{"compound": "ZrCdGa2", "space_group": "P4/mmm", "method": "PET-OMat-S (machine-learned potential)", "softest optical mode frequency at q = 0 (negative if unstable) [1/cm]": 106.0}
{"compound": "yttrium oxybromide", "space_group": "R-3m", "method": "rVV10", "theoretical E_g^dir [eV]": 3.893}
{"compound": "PbCaS2", "space_group": "R-3m", "method": "HISS", "theoretical E_g^dir [eV]": 2.703}
{"compound": "Al2Ti6As", "space_group": "P-62m", "method": "HSE12s", "density of states within about 0.2 eV of the Fermi energy [states/eV per atom]": 0.522}
{"compound": "hexagonal CoMnGe", "space_group": "P63/mmc", "system": "under biaxial strain of +1.6% in the (10-10) plane", "method": "DFT (r2SCAN)", "remark": "without LO-TO splitting", "highest optical phonon frequency at Γ [1/cm]": 282}
{"compound": "WV4Mn", "space_group": "F-43m", "method": "DFT-PBEsol", "softest optical mode frequency at q = 0 (negative if unstable) [1/cm]": 163.9}
{"compound": "Ti4BO", "space_group": "P2/m", "method": "DFT-PBEsol", "remark": "without LO-TO splitting", "highest optical phonon frequency at Γ [1/cm]": 679}
{"compound": "beryllium telluride", "space_group": "F-43m", "system": "applied [110]–[001] shear of +2.25%", "method": "DFT-PBEsol", "softest optical mode frequency at q = 0 (negative if unstable) [1/cm]": 465.3, "direction-averaged lattice contribution to the thermal conductivity at 300 K [W/m·K]": 83.41, "mean phonon thermal conductivity κ_ph at 300 K, excluding phonon-isotope scattering [W/m·K]": 169.3}
{"compound": "CaIrCoSi2", "space_group": "I-4m2", "method": "hybrid DFT (HSE06)", "average volume per atom [Å³ per atom]": 15.7}
{"compound": "SnHf2Mg", "space_group": "P4/mmm", "method": "DFT (r2SCAN)", "density of states within about 0.2 eV of the Fermi energy [states/eV per atom]": 0.674, "Fermi velocity averaged over the Fermi surface [10⁵ m/s]": 4.983, "shear modulus (VRH average) [GPa]": 55.61, "VRH Young's modulus [GPa]": 140.4, "C11 [GPa]": 145.8, "C12 [GPa]": 81.78}
{"compound": "Cd6Te5Se", "space_group": "Cm", "system": "under biaxial strain of +0.75% in the (010) plane", "method": "bond-order (force field)", "average volume per atom [Å³ per atom]": 33.2}
{"compound": "NiCoGeSi3", "space_group": "R3m", "system": "+1.6% strain along [0001], no Poisson relaxation", "method": "DFT-PBEsol", "theoretical VBM–CBM gap [eV]": 0.00}
{"compound": "Fe6SbSi", "space_group": "P4/mmm", "method": "DFT (r2SCAN)", "remark": "doubtful: it relaxed to a cell whose proportions differ from the given one's by over 8%", "total magnetic moment per atom [μB per atom]": 1.84}
{"compound": "VWSi2C4", "space_group": "P3m1", "method": "MS-PBEl", "density of states within about 0.2 eV of the Fermi energy [states/eV per atom]": 0.309}
{"compound": "Nb2CuSb3", "space_group": "P-4m2", "system": "-1.5% [001] uniaxial strain", "method": "PBEsol+DMFT", "largest screened d-shell local moment in the paramagnetic phase [Bohr magnetons]": 0.171, "largest instantaneous d-shell magnetic moment [Bohr magnetons]": 1.765, "quasiparticle mass enhancement": 1.135}
{"compound": "Sn2HfGeO8", "space_group": "Imm2", "method": "hybrid DFT (HSE06)", "theoretical E_g^dir [eV]": 3.554}
{"compound": "Th2NiMgN4", "space_group": "Pmm2", "method": "DFT (r2SCAN)", "remark": "without LO-TO splitting", "highest optical phonon frequency at Γ [1/cm]": 601}
{"compound": "IrGa2", "space_group": "P-62m", "method": "DFT-PBEsol", "theoretical VBM–CBM gap [eV]": 0.00}
{"compound": "Ti2IrGe5", "space_group": "C222", "method": "PET-OMat-S (machine-learned potential)", "shear modulus (VRH average) [GPa]": 37.72, "VRH Young's modulus [GPa]": 102.3, "ν (Hill average)": 0.356, "aggregate compressional wave velocity V_P [km/s]": 4.457, "v_t (polycrystal) [km/s]": 2.106, "Debye temperature from elastic wave velocities [K]": 280.6}
{"compound": "lutetium monoxide", "space_group": "P63/mmc", "method": "DFT (r2SCAN)", "phonon-limited in-plane resistivity ρ_ab at 300 K [μΩ cm]": 63.19, "300 K lattice-scattering resistivity along c [μΩ cm]": 21.83, "electron-phonon mass enhancement parameter λ": 0.770, "electron mean free path λ (300 K) [nm]": 3.692}
{"compound": "C38-type manganese aluminum germanide", "system": "under biaxial strain of -2% in the (110) plane", "method": "hybrid DFT (HSE06)", "remark": "doubtful", "average volume per atom [Å³ per atom]": 16.1, "experimental value": "unstrained MnAlGe (P4/nmm): volume = 15.15 Å³/atom (diffraction)"}
{"compound": "AlTi3C", "space_group": "Pm-3m", "system": "under biaxial strain of +1.2% in the (001) plane", "method": "DFT (r2SCAN)", "average volume per atom [Å³ per atom]": 14.7}
{"compound": "ZnLaCa", "space_group": "Cm", "method": "DFT (LDA)", "theoretical VBM–CBM gap [eV]": 0.00}
{"compound": "GaPt2Sc", "space_group": "I-4m2", "method": "r2SCAN+D3(BJ)-ATM+SOC", "average volume per atom [Å³ per atom]": 15.8}
{"compound": "Sn4PbTe5", "space_group": "R-3m", "method": "DFT-PBEsol", "ΔH_f [eV per atom]": -0.31}
{"compound": "scandium monosilicide", "space_group": "Cmcm", "system": "with the lattice vectors of YSi", "method": "DFT-PBEsol", "softest optical mode frequency at q = 0 (negative if unstable) [1/cm]": 147.6}
{"compound": "In2AlP2As", "space_group": "I-4m2", "method": "DFT-PBEsol", "remark": "doubtful", "average electronic part of the relative permittivity": 11.42, "direction-averaged lattice contribution to the thermal conductivity at 300 K [W/m·K]": 18.72, "lattice thermal conductivity perpendicular to the c axis at 300 K [W/m·K]": 21.68, "mean phonon thermal conductivity κ_ph at 300 K, excluding phonon-isotope scattering [W/m·K]": 18.75, "polarization-averaged long-wavelength refractive index": 3.379}
{"compound": "ordered PtSn0.5Si0.5S", "space_group": "P21", "method": "DFT-PBEsol", "remark": "doubtful", "static dielectric constant κ": 23.0}
{"compound": "SnCo3Fe2", "space_group": "P-3m1", "method": "DFT (r2SCAN)", "softest optical mode frequency at q = 0 (negative if unstable) [1/cm]": 161.7}
{"compound": "ordered Mg0.2Cd0.8S", "space_group": "I-4", "method": "DFT (r2SCAN)", "effective mass of electrons [m0]": 0.19}
{"compound": "Ba2AuSb", "space_group": "Fm-3m", "system": "+4.5% biaxial strain in the (001) plane, other dimensions held", "method": "hybrid DFT (HSE06)", "theoretical VBM–CBM gap [eV]": 0.91}
{"compound": "InCr4", "space_group": "I4/m", "method": "DFT-PBEsol", "remark": "without LO-TO splitting", "highest optical phonon frequency at Γ [1/cm]": 311}